CuFeCoSnGe (No. 51), ↑↑↓↓
functional: r2SCAN meta-GGA
largest on-site spin moment: 2.441 Bohr magnetons

Au6In (R-3)
functional: r2SCAN meta-GGA
atomic volume: 18.3 Å³ per atom

MnPt₇ (No. 139), +2.25% strain applied along the [001] axis
functional: DFT (PBEsol)
atomic volume: 14.9 Å³ per atom

CoNiAg₂ (No. 187)
functional: DFT (PBEsol)
spin polarization near EF: -61.45 %
G_Hill: 57.21 GPa
polycrystalline Young's modulus (Hill): 153.2 GPa
single-crystal elastic constant C11: 263.1 GPa
single-crystal elastic constant C12: 142.0 GPa
single-crystal elastic constant C13: 92.89 GPa

cobalt (Co) (No. 166)
functional: PET-OMat-S (machine-learned potential)
atomic volume: 10.8 Å³ per atom
experiment: Co (Fm-3m): volume = 11.13 Å³/atom (diffraction)

C₄H₁₀N₁₂O₈ (No. 15), under 1.5 GPa
functional: rVV10
remark: doubtful: the k-points may have missed a band edge, or a crossing of bands
hole effective mass (harmonic mean over directions): 2.132 m0

YOH (No. 216), lattice fixed to that of LaOH
functional: LDA (VWN)
hole effective mass (harmonic mean over directions): 1.785 m0

Sc3GaAl3N7 (R3m)
functional: PET-MAD-S 1.6 (machine-learned potential)
frequency of the lowest Γ-point optical mode (negative values denote imaginary frequencies): 93.24 cm^-1

ZrNbSn2Se8 (Pm)
functional: r2SCAN+D3(BJ)
atomic volume: 25.7 Å³ per atom

InGa6As7 (R3m), -2.4% biaxial strain in the (0001) plane
functional: DFT (PBEsol)
remark: doubtful: the gap is so narrow that the bands may be crossed or inverted
calculated Eg^dir: 0.016 eV

TaCoNi₂ (No. 38), +1.5% equibiaxial strain in (001)
functional: WC
electronic DOS in a window of about ±0.2 eV centered on the Fermi energy: 0.435 states/eV per atom

Pb₄SnSe₂Te₃ (No. 160), under 2 GPa
functional: DFT (PBEsol)
remark: doubtful: the gap is so narrow that the bands may be crossed or inverted
calculated Eg^dir: 0.192 eV

Bi2InO4F (C2/m), -0.8% biaxial strain in the (001) plane
functional: r2SCAN meta-GGA
median energy of optical excitations: 6.799 eV
strain energy: 1.311 meV per atom
avg. in-plane stress (+ = tension): -1.567 GPa

Mg2Cu (Fm-3m)
functional: rSCAN
electronic DOS in a window of about ±0.2 eV centered on the Fermi energy: 0.440 states/eV per atom
average vF: 10.11 10⁵ m/s

Ti2MoGe2 (P4/mbm)
functional: AM05
atomic volume: 15.3 Å³ per atom

Hf₄MoGa (No. 124)
functional: vdW-DF-cx
remark: doubtful: it includes the strain energy of another functional's geometry
enthalpy of formation: -0.16 eV atom⁻¹

Mn₆PtPd (No. 225)
functional: r2SCAN meta-GGA
calculated VBM–CBM gap: 0.00 eV

NpPd₂Si₂ (No. 139), +3.6% equibiaxial strain in (110)
functional: PBEsol+SOC
remark: not the ground state
net spin moment: 0.66 μB/atom

Au7Cu2 (C2/m)
functional: MACE-MPA-0 (machine-learned potential)
remark: without LO-TO splitting
top zone-centre optical mode: 150 cm^-1

Mn₂C (No. 140), lattice fixed to that of Mn₂B
functional: mTASK
electronic DOS in a window of about ±0.2 eV centered on the Fermi energy: 0.376 states/eV per atom
spin polarization near EF: 23.62 %
largest on-site spin moment: 2.907 Bohr magnetons

IrCuS₄ (No. 10)
functional: r2SCAN meta-GGA
remark: doubtful: the gap is so narrow that the bands may be crossed or inverted
calculated VBM–CBM gap: 0.12 eV

gadolinium scandate (GdScO₃) (No. 194)
functional: r2SCAN meta-GGA
largest on-site spin moment: 6.743 Bohr magnetons

Hf₂GaC (No. 160), under 2 GPa
functional: DFT (PBEsol)
remark: doubtful: the average over energy may be far from the value at the Fermi level itself, and can even change the other way
electronic DOS in a window of about ±0.2 eV centered on the Fermi energy: 0.275 states/eV per atom

anti-CdCl2-type Cs2O (R-3m), +3% biaxial strain in the (0001) plane, other dimensions held
functional: DFT-LDA
strain energy: 6.790 meV per atom
avg. in-plane stress (+ = tension): 1.087 GPa